DFT results

[r²SCAN] YCo2Si5 [P4mm, no. 99]: volume = 14 Å³ per atom
[r2SCAN+rVV10] Ra3SrTe4 [Pm-3m, no. 221]: volume = 45 Å³ per atom
[PBE] Cs5Au2Bi [R-3m, no. 166]: volume = 57 Å³ per atom
[r²SCAN] Fe3CrO6 [R-3, no. 148]: volume = 10 Å³ per atom
[PBE] Eu3Y4Rh4Te5 [R-3m]: volume = 28 Å³ per atom
[r²SCAN] TaNiOs2 [Cmcm, no. 63]: volume = 14 Å³ per atom
[r²SCAN] SrNiSnH2 [P6_3/mmc, no. 194]: volume = 16 Å³ per atom
[r2SCAN+rVV10] Cs2HgPdCl6 [P4/mmm, no. 123]: volume = 27 Å³ per atom [measured: Cs2HgPdCl6 (I4/mmm): volume 30.03 Å³/atom (diffraction)]